Calculated properties

[DFT-LDA] Fe4STe3 [P4mm], +3% biaxial strain in the (001) plane: calculated bandgap = 0.00 eV
[HSE06 hybrid DFT] NbMnPtAl [F-43m, no. 216]: atomic volume = 15.9 Å³ per atom
[r2SCAN meta-GGA] Ni2AgCuAl6 [P3m1, no. 156]: E_form = -0.37 eV per atom
[MS1] Hf6AlGaN2 [Amm2, no. 38]: calculated bandgap = 0.00 eV
[PET-OMat-S (machine-learned potential)] Cu2InGaTe4 [Fmm2, no. 42]: atomic volume = 29.6 Å³ per atom
[rev-vdW-DF2] TiSn3SSe7 [Pm, no. 6]: atomic volume = 24.8 Å³ per atom
[EAM (force field)] Ni7AuAl4 [Pm, no. 6] (remark: without LO-TO splitting): ω_max(Γ) = 305 cm^-1
[HSE06+BSE] SiP2O6F2 [P-3, no. 147], -1.5% equibiaxial strain in (0001): lowest direct exciton binding energy = 1.392 eV, refractive index at 589 nm including excitonic effects = 1.608
[r2SCAN meta-GGA] MnPt7Si2 [I4/mmm, no. 139]: net magnetization = 0.44 μB per atom
[EAM (force field)] Co2Cu3Al4 [Pmmm, no. 47] (remark: without LO-TO splitting): ω_max(Γ) = 338 cm^-1
[DFT-LDA] cubic STO [Pm-3m, no. 221], +1.5% [001]/[110] shear strain: E_strained − E_unstrained = 0.959 meV atom⁻¹, shear stress = 1.778 GPa
[GGA-PBEsol] CrZr2NbN4 [I-4m2]: E_form = -1.39 eV per atom
[SCAN+rVV10] HfTiGe [P4/nmm, no. 129]: density of states N(E) averaged over approximately E_F ± 0.2 eV = 0.750 states/eV per atom
[PBEsol+U+SOC] praseodymium oxysulfide [P-3m1, no. 164], +1.5% equibiaxial strain in (11-20): maximum site-projected spin moment = 1.864 μB, magnitude of the largest atomic orbital magnetic moment = 1.596 μB
[r2SCAN meta-GGA] Ni2Cu4Al [R3m, no. 160], -1.6% equibiaxial strain in (0001) (remark: doubtful): spin polarization around the Fermi energy = -37.12 %
[AM05] strontium orthostannate [Fddd, no. 70] (remark: doubtful: it includes the strain energy of another functional's geometry): E_form = -2.30 eV per atom
[HLE17] C2H4N2O2 [P21/c, no. 14], pressure: 3 GPa: electron effective mass = 1.76 m_0
[r2SCAN meta-GGA] CoIn2 [Fddd] (remark: doubtful: the average over energy may be far from the value at the Fermi level itself, and can even change the other way): density of states N(E) averaged over approximately E_F ± 0.4 eV = 0.863 states/eV per atom
[GGA-PBEsol] Ba2HfNbO6 [Fm-3m, no. 225], +1% equibiaxial strain in (111): density of states N(E) averaged over approximately E_F ± 0.2 eV = 0.222 states/eV per atom, E_strained − E_unstrained = 2.470 meV atom⁻¹, average in-plane normal stress (+ tensile, − compressive) = 3.009 GPa
[vdW-DF-C09] BaZn2Bi2 [P-3m1, no. 164]: lowest zone-center optical phonon frequency (negative if imaginary) = 31.64 cm^-1
[HSE06 hybrid DFT] In2Al5P3As4 [R3m, no. 160]: calculated bandgap = 1.50 eV
[r2SCAN meta-GGA] Hf4ZrVN4 [Cm, no. 8]: average of the 3 shortest interatomic distances from the Zr site = 2.194 angstrom
[r2SCAN meta-GGA] rhombohedral dichromium triselenide [R-3, no. 148]: density of states N(E) averaged over approximately E_F ± 0.2 eV = 0.078 states/eV per atom, spin polarization around the Fermi energy = 91.09 %, maximum site-projected spin moment = 3.161 μB; vs expt.: ordered moment 2.6 μB (for Cr, 6.5 K, quoted from the magnetic structure study of Adachi et al.)
[WC] G-phase MnAl12, +1.5% equibiaxial strain in (001): calculated bandgap = 0.00 eV